With PET-MAD-S 1.6 (machine-learned potential), we obtain for Hg2SnS2Te (I4/mmm, No. 139) a Hill-averaged shear modulus GH of 18.16 GPa, a Young's modulus E in the Hill approximation of 48.56 GPa, a C11 of 56.20 GPa, a C12 of 32.89 GPa, a C13 of 41.34 GPa and a C33 of 150.9 GPa.
With PET-MAD-S 1.6 (machine-learned potential), we obtain for AgCuBi (I4/mmm, No. 139) ([100] axis strained by +2.4%, remaining dimensions unchanged) a strain-induced change in total energy of 3.623 meV/atom and a σ_uniaxial (tensile > 0) of 2.321 GPa.
Calculations on Mg2ZnCdO4 (P1, No. 1) (ordered P1 structure) with DFT-r2SCAN yield an optical transition energy (median) of 9.337 eV and a relative energy E_rel (reference: C2/m ordering) of 1.962 meV/atom.
With DFT (LDA), we obtain for ruthenium tetraoxide (RuO4) (C2/c, No. 15) a volume of 13.2 Å³/atom.
Calculations on Sc2CuGa2 (Amm2) with AM05 yield a DOS within ~0.2 eV of EF of 0.735 states/eV per atom.
Calculations on hcp elemental iron (P6_3/mmc, No. 194) with DFT-PBEsol yield a DOS within ~0.2 eV of EF of 1.186 states/eV per atom and an average vF of 3.676 10⁵ m/s.
With PET-OMAD-S (machine-learned potential), we obtain for Ta5Hf3 (P4/mmm) a bulk modulus B0 of 127 GPa.
Calculations on TiZr3S6Se2 (R-3m, No. 166) with r²SCANh yield a computed energy band gap of 0.62 eV.
With DFT-r2SCAN, we obtain for Sr2CoGe (R3m, No. 160) a mass density of 4.123 g cm⁻³, a mean distance to the closest neighbouring atom of 2.786 angstrom, a unit-cell parameter a of 4.150 angstrom, a unit-cell edge length c of 24.85 angstrom and an average of the 3 shortest interatomic distances from the Co site of 2.396 angstrom.
Calculations on Ca3SnF2 (Cmcm, No. 63) (at p = 0.5 GPa) with AM05 yield a computed energy band gap of 0.97 eV.
In the lab, unstrained MgH2 (P42/mnm) shows a volume of 10.27 Å³/atom (diffraction). With TM, we obtain for alpha-PbO2-type magnesium dihydride (under uniaxial strain of -1.6% in the [010] direction) a volume of 9.5 Å³/atom.
Calculations on LaYTa2O8 (P2, No. 3) (strained +2.4% in shear between [010] and [001]) with DFT-HSE06 yield a mean distance to the closest neighbouring atom of 1.987 angstrom, a shortest Y–neighbor distance in the first coordination shell of 2.281 angstrom and a distance from Y to its farthest first-shell neighbor of 2.737 angstrom.
With DFT-HSE06, we obtain for Cd3Zn3Se5Te (P3m1) a unit-cell parameter a of 4.233 angstrom, a unit-cell edge length c of 20.89 angstrom, a mass density of 5.408 g cm⁻³, a mean distance to the closest neighbouring atom of 2.543 angstrom, a shortest Se–neighbor distance in the first coordination shell of 2.462 angstrom and a distance from Se to its farthest first-shell neighbor of 2.658 angstrom.
With SG4, we obtain for RuNi3Ge2Si2 (Amm2, No. 38) (under uniaxial strain of +1% in the [010] direction) a DOS within ~0.2 eV of EF of 0.202 states/eV per atom.
Calculations on Cr3Co4Sn2 (P-3m1, No. 164) with DFT-HSE06 (remark: not the ground state; doubtful) yield an E_form of 0.07 eV atom⁻¹.
Calculations on LiAgIn2Se4 (I-4, No. 82) with DFT-r2SCAN yield a bulk modulus B0 of 41 GPa.
Calculations on In3Ga3PSb5 (Pmm2, No. 25) with PET-OMAD-S (machine-learned potential) (remark: without LO-TO splitting) yield a highest Γ-point phonon frequency of 209 1/cm.
Calculations on LiCu2F4 (Fd-3m) with DFT-PBEsol yield a computed energy band gap of 0.00 eV.
With MS0, we obtain for Fe2TlTe3 (Cmcm, No. 63) (magnetic configuration: parallel) a DOS within ~0.4 eV of EF of 0.449 states/eV per atom, a near-EF spin polarization of 63.82 % and a maximum local spin moment of 2.490 μB.
Measurements on unstrained BaCu2Se2 (Pnma) find a band gap of 1.63 eV (diffuse reflectance). Calculations on orthorhombic BaCu2Se2 ((001) plane strained biaxially by +1.5%) with M06-HF yield a computed energy band gap of 7.03 eV.
Calculations on Mg2CoAl (P6_3/mmc, No. 194) (constrained to the Mg2PtAl lattice) with DFT-PBEsol yield a C33 of 77.97 GPa, a C44 of 35.52 GPa, a Poisson's ratio (Voigt–Reuss–Hill average) of 0.277, a vL (polycrystal) of 5.546 km s⁻¹, a speed of sound (shear waves, polycrystal) of 3.082 km s⁻¹ and a Debye temperature derived from elastic moduli of 393.0 K.
With MS-PBEl, we obtain for Cu2VAlO4 (P-3m1, No. 164) a DOS within ~0.2 eV of EF of 0.280 states/eV per atom, a near-EF spin polarization of 100 % and a maximum local spin moment of 1.790 μB.
Calculations on CoNiAs (Pnma, No. 62) with DFT (LDA) (remark: doubtful: it includes the strain energy of another functional's geometry) yield an energy relative to the P-62m phase of -58.10 meV/atom.
With DFT-PBEsol, we obtain for CuAlF6 (P-3) (-0.8% biaxial strain in the (0001) plane) (remark: doubtful) an εzz (z normal to the (0001) plane) of 0.461 %.